First-principles data

When anatase titanium(IV) oxide is calculated with DFT-r2SCAN (remark: without LO-TO splitting), the highest zone-center phonon is 631 cm-1. Experiment gives it a highest zone-centre phonon of 639 cm⁻¹ (anatase, powder, Raman).
When ordered In0.2Ga0.6Al0.2Sb (space group No. 160) (+2% biaxial strain in the (0001) plane, other dimensions held) is calculated with PET-OMat-S (machine-learned potential) (remark: without LO-TO splitting), the highest zone-center phonon is 300 cm-1.
When As2SSe2 (space group No. 166) (-3% biaxial strain in the (0001) plane) is calculated with vdW-DF-cx (remark: without LO-TO splitting), the highest zone-center phonon is 274 cm-1.
When trirutile-type magnesium ditantalate (-1.6% uniaxial strain along [110]) is calculated with DFT-PBEsol (remark: without LO-TO splitting), the highest zone-center phonon is 888 cm-1.
We ran DFT-HSE06 on intermetallic BaCuGa (space group No. 187) (on the lattice of BaPdGa) (remark: without LO-TO splitting) and found that its highest zone-center phonon is 152 cm-1.
We ran DFT-r2SCAN on Ag2HgGeS2TeSe (space group No. 1) (on the lattice of Ag2HgSnS2TeSe) (remark: without LO-TO splitting) and found that its highest zone-center phonon is 331 cm-1.
We ran DFT-HSE06 on In3AlP2As2 (space group P3m1) (-1.5% uniaxial strain along [1-100]) (remark: without LO-TO splitting) and found that its highest zone-center phonon is 382 cm-1.
We ran DFT-HSE06 on the lanthanum copper silicide LaCuSi (space group No. 194) (on the lattice of LaZnSi) (remark: without LO-TO splitting) and found that its highest zone-center phonon is 270 cm-1.
When the scandium indium nitride Sc4In3N7 (space group No. 160) (-4.5% uniaxial strain along [0001]) is calculated with DFT-PBEsol (remark: without LO-TO splitting), the highest zone-center phonon is 632 cm-1.
When the tantalum ruthenium germanide TaRuGe (space group No. 187) is calculated with HSE12s (remark: without LO-TO splitting), the highest zone-center phonon is 279 cm-1.
When the titanium platinum silicide Ti3Pt2Si (space group No. 123) (on the lattice of Ti3Pt2Ga) is calculated with DFT-PBEsol (remark: without LO-TO splitting), the highest zone-center phonon is 336 cm-1.
When In5Ga2Sb3As4 (space group R3m) (-1.2% uniaxial strain along [0001]) is calculated with DFT-r2SCAN (remark: without LO-TO splitting), the highest zone-center phonon is 250 cm-1.